compound  space group  system  method  result  observed
CdBe<sub>4</sub>S<sub>4</sub>Se  R3m, #160  -  PBEsol  lowest zone-center optical phonon frequency (negative if imaginary) 40.57 1/cm  -
Rb<sub>2</sub>SnCl<sub>6</sub> (rubidium hexachlorostannate)  R-3, #148  -  PBEsol  lowest zone-center optical phonon frequency (negative if imaginary) 18.72 1/cm; average high-frequency dielectric constant 2.962; static refractive index n(0) averaged over directions 1.721  Rb2SnCl6 (Fm-3m): refractive index 1.665 (powder, at 589 nm, grain immersion in white light)
AgCuGa2S2Te2  C2  on the lattice of AgCuIn2S2Te2  PET-OMAD-S+D3(BJ) (machine-learned potential)  lowest zone-center optical phonon frequency (negative if imaginary) 41.54 1/cm  -
Zr<sub>6</sub>AlO  R-3, #148  -  PBEsol  lowest zone-center optical phonon frequency (negative if imaginary) 76.40 1/cm; phonon-limited basal-plane resistivity at 300 K 128.7 μΩ-cm; phonon-induced electrical resistivity in the c direction at 300 K 91.41 μΩ-cm; electron-phonon coupling parameter 0.657; electronic mean free path at T = 300 K 1.694 nm  -